At the PBE+D3(BJ) level, YOBiS2 (P4/nmm) shows a c44 of 14.31 GPa, a Poisson's ratio (Voigt–Reuss–Hill average) of 0.305, a longitudinal sound velocity v_l (polycrystalline) of 4.379 km/s, a S-wave velocity of the polycrystalline material of 2.319 km/s, a Debye temperature from elastic constants of 279.5 K and a directionally averaged hole effective mass (harmonic mean) of 0.192 m_0.

According to PET-MAD-S 1.6 (machine-learned potential), Cs2TiF6 (P-3m1) has a c44 of 14.09 GPa, a Poisson's ratio (Voigt–Reuss–Hill average) of 0.298, a longitudinal sound velocity v_l (polycrystalline) of 3.216 km/s, a S-wave velocity of the polycrystalline material of 1.726 km/s and a Debye temperature from elastic constants of 218.0 K.

At the DFT (PBEsol) level, Ta (Im-3m) shows a c44 of 81.53 GPa. In the lab, Ta (Im-3m) shows a C44 of 81.8 GPa (bcc, single crystal, 300 K, adiabatic).

At the BLYP level, wurtzite InSb (#186) (remark: doubtful) shows a c44 of 14.63 GPa, a Poisson's ratio (Voigt–Reuss–Hill average) of 0.252, a hardness (Vickers, empirical estimate) of 2.616 GPa, a longitudinal sound velocity v_l (polycrystalline) of 3.230 km/s, a S-wave velocity of the polycrystalline material of 1.859 km/s and a Debye temperature from elastic constants of 180.9 K. In the lab, InSb (F-43m) shows a longitudinal speed of sound of 3.8 km/s, a transverse speed of sound of 1.91 km/s (293 K) and a Debye temperature of 207 K. In the lab, InSb (sphalerite, F-43m) shows a Poisson's ratio of 0.27. In the lab, InSb (zincblende, F-43m) shows a Knoop hardness of 223 kgf/mm² (300 K).

According to CHGNet 0.3.0+D3(BJ) (machine-learned potential), Hg2SSe (R3m) has a c44 of 7.13 GPa, a Poisson's ratio (Voigt–Reuss–Hill average) of 0.418, a longitudinal sound velocity v_l (polycrystalline) of 2.899 km/s, a S-wave velocity of the polycrystalline material of 1.087 km/s and a Debye temperature from elastic constants of 121.7 K.

According to DFT (r2SCAN), Nb1 P1 (#109) has a c44 of 108.7 GPa, a Poisson's ratio (Voigt–Reuss–Hill average) of 0.256, a longitudinal sound velocity v_l (polycrystalline) of 7.334 km/s, a S-wave velocity of the polycrystalline material of 4.202 km/s and a Debye temperature from elastic constants of 552.3 K. In experiments on Nb1 P1 (I41md), the C44 is 109 GPa (tetragonal non-centrosymmetric, single crystal, 77 K, ultrasound pulse-echo).

According to EAM (force field), hcp Pd (P63/mmc) has a c44 of 36.23 GPa.

According to DFT (PBE), ordered SnS0.5Se0.5 (#166) (in the Ge2SSe lattice) has a c44 of 87.80 GPa, a Poisson's ratio (Voigt–Reuss–Hill average) of 0.369, a longitudinal sound velocity v_l (polycrystalline) of 4.758 km/s, a S-wave velocity of the polycrystalline material of 2.166 km/s and a Debye temperature from elastic constants of 262.1 K.

At the PET-OMAD-S (machine-learned potential) level, Al2 Ba1 (#129) shows a c44 of 21.74 GPa.

According to MACE-MPA-0 (machine-learned potential), C3 Hf1 Ti2 (#139) has a c44 of 171.3 GPa, a Poisson's ratio (Voigt–Reuss–Hill average) of 0.189, a longitudinal sound velocity v_l (polycrystalline) of 8.053 km/s, a S-wave velocity of the polycrystalline material of 4.989 km/s and a Debye temperature from elastic constants of 733.7 K.

According to DFT (PBEsol), fluorite-type AuIn2 has a c44 of 24.71 GPa, a directionally averaged bare plasma frequency of 7.390 eV, a directionally averaged resistivity–mean free path product of 11.17 10⁻¹⁶ Ω m², a Poisson's ratio (Voigt–Reuss–Hill average) of 0.359, a longitudinal sound velocity v_l (polycrystalline) of 3.135 km/s and a S-wave velocity of the polycrystalline material of 1.472 km/s.

At the PET-OMat-S (machine-learned potential) level, Cd2 Hg1 S2 Se1 (#156) shows a c44 of 14.05 GPa.

At the GFN1-xTB (tight binding) level, ordered Si0.5Ge0.5 (#187) shows a c44 of 28.74 GPa, a Poisson's ratio (Voigt–Reuss–Hill average) of 0.288, a hardness (Vickers, empirical estimate) of 5.642 GPa, a longitudinal sound velocity v_l (polycrystalline) of 5.900 km/s, a S-wave velocity of the polycrystalline material of 3.219 km/s and a Debye temperature from elastic constants of 374.8 K.

According to DFT (PBEsol), S1 Se2 Sn3 (#164) (remark: doubtful) has a c44 of 52.10 GPa, a Poisson's ratio (Voigt–Reuss–Hill average) of 0.263, a longitudinal sound velocity v_l (polycrystalline) of 4.123 km/s, a S-wave velocity of the polycrystalline material of 2.338 km/s and a Debye temperature from elastic constants of 263.4 K.

At the DFT (PBEsol) level, Ge2 Pb1 Si1 (#115) (remark: doubtful: differences from other cells or methods may come from unequal k-meshes, smearings or other settings) shows a c44 of 37.04 GPa, a Poisson's ratio (Voigt–Reuss–Hill average) of 0.275, a longitudinal sound velocity v_l (polycrystalline) of 3.959 km/s, a S-wave velocity of the polycrystalline material of 2.205 km/s and a Debye temperature from elastic constants of 247.3 K.

According to MACE-MPA-0 (machine-learned potential), Hf1 Li2 N2 (#164) has a c44 of 115.5 GPa, a Poisson's ratio (Voigt–Reuss–Hill average) of 0.171, a longitudinal sound velocity v_l (polycrystalline) of 6.607 km/s, a S-wave velocity of the polycrystalline material of 4.164 km/s and a Debye temperature from elastic constants of 633.4 K.

At the MACE-MPA-0+D3(BJ) (machine-learned potential) level, Zn2TiGeO6 (R3) shows a c44 of 30.81 GPa, a Poisson's ratio (Voigt–Reuss–Hill average) of 0.363, a longitudinal sound velocity v_l (polycrystalline) of 6.545 km/s, a S-wave velocity of the polycrystalline material of 3.035 km/s and a Debye temperature from elastic constants of 467.8 K.

According to SevenNet-0 (machine-learned potential), Co2 Ni2 Ru1 Si10 (#107) has a c44 of 25.73 GPa, a Poisson's ratio (Voigt–Reuss–Hill average) of 0.447, a longitudinal sound velocity v_l (polycrystalline) of 5.871 km/s, a S-wave velocity of the polycrystalline material of 1.826 km/s and a Debye temperature from elastic constants of 259.9 K.

According to MACE-MPA-0 (machine-learned potential), MoSiC2 (P-4m2) has a c44 of 58.06 GPa, a Poisson's ratio (Voigt–Reuss–Hill average) of 0.305, a longitudinal sound velocity v_l (polycrystalline) of 6.791 km/s, a S-wave velocity of the polycrystalline material of 3.598 km/s and a Debye temperature from elastic constants of 529.6 K.

At the DFT (r2SCAN) level, Lu1 Ni1 P1 (#216) shows a c44 of 47.53 GPa, a Poisson's ratio (Voigt–Reuss–Hill average) of 0.313, a longitudinal sound velocity v_l (polycrystalline) of 4.761 km/s, a S-wave velocity of the polycrystalline material of 2.486 km/s and a Debye temperature from elastic constants of 325.0 K.

At the DFT (PBEsol) level, L12 Ni3Ge (Pm-3m) shows a c44 of 122.8 GPa, a Poisson's ratio (Voigt–Reuss–Hill average) of 0.304, a longitudinal sound velocity v_l (polycrystalline) of 6.119 km/s, a S-wave velocity of the polycrystalline material of 3.249 km/s and a Debye temperature from elastic constants of 487.1 K. As measured, it has a C44 of 103 GPa (L12).

According to DFT (PBEsol), rock-salt ZrN (Fm-3m) has a c44 of 119.1 GPa. Experimentally, it has a C44 of 138 GPa (rock salt).

At the DFT (PBEsol) level, fcc Rh shows a c44 of 212.8 GPa, a Poisson's ratio (Voigt–Reuss–Hill average) of 0.253, a longitudinal sound velocity v_l (polycrystalline) of 6.468 km/s, a S-wave velocity of the polycrystalline material of 3.719 km/s and a Debye temperature from elastic constants of 516.3 K. In experiments on Rh (Fm-3m), the C44 is 184 GPa (single crystal), the Poisson's ratio is 0.26 (fcc, 298 K, annealed), the longitudinal speed of sound is 6190 m/s (fcc, 293 K), the transverse speed of sound is 3470 m/s and the Debye temperature is 512 K (compiled low-temperature limit).

At the DFT-LDA level, As1 Ga3 P1 Sb1 (#156) (in the In3PAsSb lattice) (remark: doubtful) shows a c44 of 26.77 GPa, a Poisson's ratio (Voigt–Reuss–Hill average) of 0.067, a longitudinal sound velocity v_l (polycrystalline) of 3.572 km/s, a S-wave velocity of the polycrystalline material of 2.433 km/s and a Debye temperature from elastic constants of 258.1 K.

According to EAM (force field), Co9 Mo1 Ta2 (#160) has a c44 of 52.92 GPa, a Poisson's ratio (Voigt–Reuss–Hill average) of 0.370, a longitudinal sound velocity v_l (polycrystalline) of 4.900 km/s, a S-wave velocity of the polycrystalline material of 2.226 km/s and a Debye temperature from elastic constants of 324.5 K.

At the PET-MAD-S 1.6 (machine-learned potential) level, Pd2CuBi (P-6m2) shows a c44 of 34.68 GPa and a Poisson's ratio (Voigt–Reuss–Hill average) of 0.435.

At the MACE-MPA-0 (machine-learned potential) level, MnMoB2 (I-4m2) shows a c44 of 205.7 GPa.

According to SevenNet-0 (machine-learned potential), S2 Te1 Zn3 (#156) has a c44 of 17.91 GPa, a Poisson's ratio (Voigt–Reuss–Hill average) of 0.350, a longitudinal sound velocity v_l (polycrystalline) of 4.347 km/s, a S-wave velocity of the polycrystalline material of 2.087 km/s and a Debye temperature from elastic constants of 245.1 K.

At the SevenNet-l3i5 (machine-learned potential) level, BiInGa2O6 (R3) shows a c44 of 50.79 GPa, a Poisson's ratio (Voigt–Reuss–Hill average) of 0.341, a longitudinal sound velocity v_l (polycrystalline) of 5.385 km/s, a S-wave velocity of the polycrystalline material of 2.644 km/s and a Debye temperature from elastic constants of 382.4 K.

According to PET-OMAD-S (machine-learned potential), Cu1 Li1 Na2 Se2 (#187) has a c44 of 16.14 GPa.

According to rigid-ion Morse (force field), Ba2 O9 Sr1 Zr3 (#123) has a c44 of 77.76 GPa, a Poisson's ratio (Voigt–Reuss–Hill average) of 0.262, a longitudinal sound velocity v_l (polycrystalline) of 7.336 km/s, a S-wave velocity of the polycrystalline material of 4.169 km/s and a Debye temperature from elastic constants of 564.0 K.

At the MACE-MPA-0+D3(BJ) (machine-learned potential) level, Y2InGaSe6 (P-6m2) shows a c44 of 23.78 GPa.